First-principles data

Crystal & Space group & Case & experimental value & Functional & Remark & Result \\
\hline
Pd2Ge3 & Pnma & - & - & r2SCAN+rVV10 & - & density of states within about 0.4 eV of the Fermi level 0.227 states/eV per atom \\
Zn3Zr2 & Cmcm & (001) slab, 4.2 Å thin film & - & hybrid DFT (HSE06) & doubtful: it includes the strain energy of another functional's geometry & surface energy 1.5 J/m² \\
YZr5In6 & Immm & (001) surface, 13.4 Å film & - & r2SCAN+D3(BJ)-ATM & - & density of states within about 0.2 eV of the Fermi level 0.808 states/eV per atom \\
CaNi4Sn2 & I4/mcm & substitutional Fe impurity at the Ni site, 1/16 substitution & - & DFT (r2SCAN) & - & lattice constant a 7.706 Å; lattice constant c 7.745 Å; mean distance from the doped site to its 11 nearest neighbours 2.711 Å; change in volume per atom 1.120 % \\
MnNi6Zn & P4/mmm & substitutional In impurity at the Zn site, 1/4 substitution & - & DFT (PBEsol) & - & lattice constant a 5.003 Å; lattice constant c 3.516 Å; mean distance from the doped site to its 12 nearest neighbours 2.562 Å; change in volume per atom 1.919 % \\
BaBiBS4 & P-1 & In substituting for B, 1 in 6 & - & DFT (r2SCAN) & - & substitution energy 1.0 eV \\
indium oxide & R-3 & (11-20) slab, 8.3 Å thin film & - & hybrid DFT (HSE06) & - & mean distance to the nearest neighbour 2.076 Å; distance between the film's outermost nuclei 7.513 Å; shortest distance between two atoms 1.994 Å \\
GaN3Sc4 & P63/mmc & substitutional S impurity at the N site (site 1 of 2), doped with 4.17% sulfur & - & DFT (r2SCAN) & - & density of states within about 0.4 eV of the Fermi level 0.218 states/eV per atom \\
F6NaRe & Fm-3m & - & - & DFT (PBEsol) & - & density of states within about 0.2 eV of the Fermi level 0.968 states/eV per atom; spin polarisation near the Fermi level 100 %; shear modulus (Hill average) 8.37 GPa; Young's modulus (Hill average) 22.22 GPa; elastic constant C11 52.22 GPa; elastic constant C12 6.14 GPa \\
HfSe3 & - & neutral Hf vacancy in a sheet, 32-atom cell, Hf-rich & - & DFT (r2SCAN) & - & formation energy 7.1 eV \\
Cu5Rh & - & film with its surfaces parallel to the (010) planes, thickness ~7 Å, Pt replacing the outermost Cu atoms & - & vdW-DF3-opt1 & - & density of states within about 0.2 eV of the Fermi level 1.063 states/eV per atom \\
GeIr2LaP & P4/nmm & - & - & hybrid DFT (HSE06) & - & calculated band gap 0.0 eV \\
Ti2Ru & I4/mmm & (100) surface, 7.6 Å film & - & r2SCAN+rVV10 & - & work function 3.7 eV \\
CsGaSe2 & C2/c & - & a = 7.65 Å (293 K, powder X-ray diffraction, on the paper's own axes) & hybrid DFT (HSE06) & - & lattice constant a 7.934 Å; lattice constant b 12.72 Å; lattice constant c 6.213 Å \\
Br6CaLiMgNa & R3 & - & - & DFT (PBEsol) & - & volume 27 Å³ per atom \\
CaAu2In & Fm-3m & - & - & DFT (r2SCAN) & - & lattice constant a 6.986 Å \\